Simulation summary

Calculations on tetragonal barium hafnium nitride BaHfN₂(001) (P4/nmm, #129) with r²SCAN+rVV10 yield an ionisation potential from a semi-local functional of 2.15 eV and an E_vac − E_CBM (semilocal DFT) of 0.54 eV.

Calculations on monoclinic NiSe₂O₇ (P2₁, #4) with r²SCAN+U+rVV10 yield a crystallographic density D_x of 3.92 g/cm³ and a formation energy ΔE_cp relative to the most competing phases of 36 meV per atom.

Calculations on orthorhombic Rb₂MgAu₉ intermetallic (Pmm2, #25) with r²SCAN yield a heat of formation of -0.26 eV atom⁻¹.

Calculations on orthorhombic NaTaO₃ (Pnma, #62) with r²SCAN yield a V/N of 11.7 Å³/atom. As measured, it has a volume of 11.74 Å³/atom (diffraction).